Simulation summary

## InSe (C2/m), -0.5% biaxial strain in the (100) plane
optPBE-vdW results
atomic volume: 28.7 Å³/atom

## U2BiN2 (uranium bismuth nitride) (I4/mmm)
DFT (r2SCAN) results
atomic volume: 19.4 Å³/atom
expt.: volume = 19.37 Å³/atom (diffraction)

## InCuAl2O4 (indium copper aluminum oxide) (P-6m2)
DFT (PBEsol) results
atomic volume: 10.8 Å³/atom

## intermetallic Pt2AgIn4 (R-3m)
DFT (r2SCAN) results
atomic volume: 22.0 Å³/atom

## CdMgSn4Pb2Te8 (Fmmm)
DFT (r2SCAN) results
atomic volume: 31.7 Å³/atom

## Hf2ZrGe2 (hafnium zirconium germanide) (P4/mbm)
PET-OMat-S (machine-learned potential) results
atomic volume: 19.2 Å³/atom

## Ru4NiGe5 (ruthenium nickel germanide) (C2/m)
DFT (PBEsol) results
atomic volume: 13.4 Å³/atom

## Ba2Bi2S7 (Imma)
DFT (r2SCAN) results
atomic volume: 28.7 Å³/atom